Simulation summary

With r2SCAN meta-GGA, we obtain for Ti3WIr2 (P4/mmm) a lattice parameter a of 3.118 angstrom, a c lattice constant of 9.347 angstrom, a D_calc of 13.01 g/cm3 and a nearest-neighbor distance averaged over all atoms of 2.676 angstrom.
With r2SCAN meta-GGA, we obtain for In6P3AsSb2 (P3m1) (-0.5% axial strain in the [1-100] direction) a lattice parameter a of 4.336 angstrom, a c lattice constant of 21.42 angstrom, a D_calc of 5.219 g/cm3, a nearest-neighbor distance averaged over all atoms of 2.613 angstrom, a smallest first-neighbour distance of indium of 2.551 angstrom and a longest center-to-vertex distance in the In coordination polyhedron of 2.830 angstrom.
With r2SCAN meta-GGA, we obtain for Ba2GaTaO6 (Fm-3m) a lattice parameter a of 8.062 angstrom, a D_calc of 7.876 g/cm3 and a nearest-neighbor distance averaged over all atoms of 2.173 angstrom.
With r2SCAN meta-GGA, we obtain for ordered CuIn0.5Al0.5O2 (C2/m) a lattice parameter a of 11.55 angstrom, a length of lattice vector b of 3.053 angstrom, a c lattice constant of 5.419 angstrom, a D_calc of 5.845 g/cm3, a nearest-neighbor distance averaged over all atoms of 1.893 angstrom and a β (conventional cell) of 98.17 deg.
With r2SCAN meta-GGA, we obtain for RbCd4P2As (R-3m) ((0001) biaxial strain, ε = +1%) a lattice parameter a of 4.452 angstrom, a c lattice constant of 36.87 angstrom, a D_calc of 5.291 g/cm3, a nearest-neighbor distance averaged over all atoms of 2.731 angstrom, a smallest first-neighbour distance of phosphorus of 2.573 angstrom and a longest center-to-vertex distance in the P coordination polyhedron of 2.608 angstrom.
Calculations on ordered Mg0.75Zn0.25O (Pmm2) ((001) biaxial strain, ε = +1.5%) with r2SCAN meta-GGA yield a lattice parameter a of 3.531 angstrom, a length of lattice vector b of 4.283 angstrom, a c lattice constant of 5.911 angstrom, a D_calc of 3.757 g/cm3, a nearest-neighbor distance averaged over all atoms of 2.000 angstrom and a smallest first-neighbour distance of magnesium of 1.993 angstrom.
With r2SCAN meta-GGA, we obtain for Fr3HF2 (P-3m1) a lattice parameter a of 4.419 angstrom, a c lattice constant of 10.90 angstrom, a D_calc of 6.381 g/cm3, a nearest-neighbor distance averaged over all atoms of 3.113 angstrom and a mean Fr–neighbor distance (6 nearest neighbors) of 3.132 angstrom.
Calculations on ordered AlAs0.5Sb0.5 (Pmm2) with r2SCAN meta-GGA yield a lattice parameter a of 4.192 angstrom, a length of lattice vector b of 12.64 angstrom, a c lattice constant of 5.900 angstrom, a D_calc of 3.995 g/cm3 and a nearest-neighbor distance averaged over all atoms of 2.526 angstrom.
With DFT (PBEsol), we obtain for ordered Sc0.5Al0.5N (Pmc21) (+0.75% axial strain in the [010] direction) a lattice parameter a of 3.399 angstrom, a c lattice constant of 4.467 angstrom, a D_calc of 3.556 g/cm3, a nearest-neighbor distance averaged over all atoms of 1.941 angstrom, a smallest first-neighbour distance of aluminum of 1.875 angstrom and a longest center-to-vertex distance in the Al coordination polyhedron of 1.987 angstrom.
With DFT (PBEsol), we obtain for RhPdAg4 (Pmmm) a lattice parameter a of 2.768 angstrom, a length of lattice vector b of 4.023 angstrom, a c lattice constant of 8.459 angstrom, a D_calc of 11.29 g/cm3 and a nearest-neighbor distance averaged over all atoms of 2.768 angstrom.
With DFT (PBEsol), we obtain for ordered In2Si0.5Ge0.5STe2 (Amm2) (external pressure of 0.5 GPa) a lattice parameter a of 5.890 angstrom, a length of lattice vector b of 5.883 angstrom, a c lattice constant of 17.54 angstrom, a D_calc of 6.198 g/cm3, a nearest-neighbor distance averaged over all atoms of 2.747 angstrom and a smallest first-neighbour distance of silicon of 2.324 angstrom.
In experiments on ScS (Fm-3m), a = 5.19 Å (NaCl type, 298 K) and the density is 3.66 g/cm³ (NaCl type, 298 K). With r2SCAN meta-GGA, we obtain for rock-salt ScS (Fm-3m) a lattice parameter a of 5.208 angstrom, a D_calc of 3.621 g/cm3, a nearest-neighbor distance averaged over all atoms of 2.604 angstrom, a smallest first-neighbour distance of scandium of 2.604 angstrom and a longest center-to-vertex distance in the Sc coordination polyhedron of 2.604 angstrom.
When unstrained Ba3In2O6 (I4/mmm) is measured, a = 4.187, c = 21.704 Å (diffraction). With r2SCAN meta-GGA, we obtain for Ba3In2O6 (I4/mmm) (-1% biaxial strain in the (110) plane) a lattice parameter a of 4.195 angstrom, a c lattice constant of 21.44 angstrom, a D_calc of 6.495 g/cm3, a nearest-neighbor distance averaged over all atoms of 2.242 angstrom, a smallest first-neighbour distance of indium of 2.072 angstrom and a longest center-to-vertex distance in the In coordination polyhedron of 2.133 angstrom.
Measurements on unstrained BeSe (sphalerite, F-43m) find a density of 4.315 g/cm³. Calculations on wurtzite BeSe (P63mc) ((11-20) biaxial strain, ε = +3%) with r2SCAN meta-GGA yield a lattice parameter a of 3.714 angstrom, a c lattice constant of 6.191 angstrom, a D_calc of 4.037 g/cm3, a nearest-neighbor distance averaged over all atoms of 2.252 angstrom, a smallest first-neighbour distance of selenium of 2.252 angstrom and a longest center-to-vertex distance in the Se coordination polyhedron of 2.307 angstrom.
Calculations on PdCu3 (Pmm2) with r2SCAN meta-GGA yield a lattice parameter a of 2.710 angstrom, a length of lattice vector b of 4.212 angstrom, a c lattice constant of 4.369 angstrom, a D_calc of 9.890 g/cm3 and a nearest-neighbor distance averaged over all atoms of 2.548 angstrom.
Experiment gives CuAlSe2 (chalcopyrite, I-42d) a density of 4.7 g/cm³. Calculations on CuAlSe2 (P42/m) with r2SCAN meta-GGA yield a lattice parameter a of 5.857 angstrom, a c lattice constant of 6.155 angstrom, a D_calc of 3.909 g/cm3, a nearest-neighbor distance averaged over all atoms of 2.306 angstrom and a mean Se–neighbor distance (3 nearest neighbors) of 2.371 angstrom.
Experiment gives TiSe2 (P-3m1) a = 3.54 Å (CdI2 type) and a density of 5.26 g/cm³ (hexagonal). With r²SCAN+D3(BJ), we obtain for 1T-TiSe2 (P-3m1) a lattice parameter a of 3.531 angstrom, a c lattice constant of 6.055 angstrom, a D_calc of 5.226 g/cm3, a nearest-neighbor distance averaged over all atoms of 2.545 angstrom and a mean Se–neighbor distance (3 nearest neighbors) of 2.545 angstrom.
With r2SCAN meta-GGA, we obtain for Cd2OS (P3m1) (at 1 GPa) a lattice parameter a of 3.840 angstrom, a c lattice constant of 6.335 angstrom, a D_calc of 5.602 g/cm3, a nearest-neighbor distance averaged over all atoms of 2.276 angstrom, a smallest first-neighbour distance of oxygen of 2.176 angstrom and a longest center-to-vertex distance in the O coordination polyhedron of 2.284 angstrom.
Calculations on Sc2TiAuC (P4/mmm) (external pressure of 4 GPa) with r2SCAN meta-GGA yield a lattice parameter a of 4.458 angstrom, a c lattice constant of 4.076 angstrom, a D_calc of 7.109 g/cm3, a nearest-neighbor distance averaged over all atoms of 2.311 angstrom and a mean Ti-site bond distance (CN = 2) of 2.038 angstrom.
With r2SCAN meta-GGA, we obtain for HfZrNbN2 (R3m) a lattice parameter a of 3.191 angstrom, a c lattice constant of 23.00 angstrom, a D_calc of 9.595 g/cm3 and a nearest-neighbor distance averaged over all atoms of 2.236 angstrom.
In the lab, LuBO3 (R-3c) shows a = 4.913, c = 16.214 Å (calcite type). In the lab, LuBO3 (phase not stated) shows a density of 6.9 g/cm³. With r2SCAN meta-GGA, we obtain for calcite LuBO3 (R-3c) a lattice parameter a of 4.928 angstrom, a c lattice constant of 16.17 angstrom, a D_calc of 6.846 g/cm3, a nearest-neighbor distance averaged over all atoms of 1.552 angstrom and a mean Lu–neighbor distance (6 nearest neighbors) of 2.239 angstrom.
Calculations on Mg2Hg2ZnTe5 (R3m) with r2SCAN meta-GGA yield a lattice parameter a of 4.560 angstrom, a c lattice constant of 55.63 angstrom, a D_calc of 5.734 g/cm3 and a nearest-neighbor distance averaged over all atoms of 2.761 angstrom.
Calculations on LiIrS2 (P-3m1) with r2SCAN meta-GGA yield a lattice parameter a of 3.619 angstrom, a c lattice constant of 5.594 angstrom, a D_calc of 6.892 g/cm3 and a nearest-neighbor distance averaged over all atoms of 2.461 angstrom.
In experiments on TiGe2 (Fddd), a = 8.611, b = 5.031, c = 8.789 Å (powder XRD, on the paper's own axes). In experiments on unstrained TiGe2 (TiSi2 type, Fddd), the density is 6.69 g/cm³ (X-ray). Calculations on TiSi2-type TiGe2 ((001) biaxial strain, ε = -1%) with r2SCAN meta-GGA yield a lattice parameter a of 4.995 angstrom, a length of lattice vector b of 8.539 angstrom, a c lattice constant of 8.773 angstrom, a D_calc of 6.857 g/cm3, a nearest-neighbor distance averaged over all atoms of 2.619 angstrom and a smallest first-neighbour distance of germanium of 2.619 angstrom.